compound; symmetry; case; theory; remark; theoretical band gap [eV]; measured
Ta2RuGe2; P4/mbm; on the lattice of Hf2RuGe2; HSE12; -; 0.00; -
Zr2GeP3; #115; on the lattice of Zr2GeAs3; N12-SX; -; 0.00; -
cubic ZnKF3; -; -; DFT-HSE06; -; 6.26; -
Heusler Co2MnSi; #225; -2% biaxial strain in the (111) plane; DFT (LDA); -; 0.00; unstrained Co2MnSi (full-Heusler, Fm-3m): band gap = 0 eV (metallic, no gap)
Rb2MgIBr3; Immm; at 1.5 GPa; SCAN0; -; 5.64; -
Ga2ZnSe4; #227; -; GW (G0W0@PBEsol); -; 1.17; "Ga2ZnSe4 (phase not stated): band gap = 2.2 eV (298 K, approximate; structure uncertain)"
C6F4S4; #14; -; HSE06+D3(BJ); -; 1.84; -
ScPt5Sb; P4/mmm; +3.6% uniaxial strain along [100], other dimensions held; HISS+SOC; -; 0.00; -
Co4Pt3Mn2; C2/m; -1.2% biaxial strain in the (001) plane; DFT-r2SCAN; -; 0.00; -
Bi2PS; #166; on the lattice of Bi2AsS; N12; -; 0.00; -
GaAl3Zn2Te8; #5; -; DFT-HSE06; -; 2.19; -
Co2P2O7; C2/m; spins up-up-down; N12-SX; -; 4.02; -
SnNi6Cr; #123; +2% uniaxial strain along [001], other dimensions held; DFT-PBEsol; -; 0.00; -
Co3Ta; #139; on the lattice of TaIr3; HSEsol; doubtful: the cell isn't fully relaxed; 0.00; -
Cu5PtCo; #160; +1.2% biaxial strain in the (0001) plane; DFT-r2SCAN; -; 0.00; -
ZnPt5P; #123; at 10 GPa; DFT-HSE06; -; 0.00; -
SrMgAl4; F-43m; -; DFT (LDA); -; 0.00; -
C30H32N2O2; #2; at 4 GPa; DD-RSH-CAM; -; 1.90; -
Zn7S2Se2Te3; C2/m; -; DFT-HSE06; -; 0.00; -
In2CaO4; #227; -; r2SCAN+D3(BJ); -; 2.63; In2CaO4 (Pnma): band gap = 3.2 eV (powder, approximate, RuO2-loaded photocatalyst)
Sc2CuAgO4; C2/m; at 4.5 GPa; N12; -; 2.36; -
Ca3SiO; #62; -0.75% uniaxial strain along [100]; vdW-DF-cx; doubtful: the gap is so narrow that the bands may be crossed or inverted; 0.06; unstrained Ca3SiO (Pnma): band gap = 0.87 eV (powder, diffuse reflectance)
cubic GeTe; -; at 4 GPa; DFT-HSE06; doubtful; 0.26; GeTe (distorted rock salt, R3m) at ambient pressure: band gap = 0.6 eV
AuRu4Ta; #216; -; DFT-HSE06; -; 0.00; -
SnZnAg2STe3; #8; -2% biaxial strain in the (001) plane; PBE0; -; 1.08; -
InGaSSe; P3m1; -; HSE06+D3(BJ); -; 1.19; -
C20H14N2; #2; -; optB88-vdW; -; 2.05; -
C10H4Cl5NO2S; #2; -3% uniaxial strain along [001]; r2SCAN+D3(BJ); -; 2.33; -
CdGeO3; #167; on the lattice of ZnGeO3; TM; -; 2.21; -
Ag2ZnGa2S5; Cm; -; GW (G0W0@r2SCAN); -; 1.76; -
Au4V; #12; -; HSE12s; -; 0.00; -
SnFeCaSrO6; #216; -; DFT-HSE06; -; 0.00; -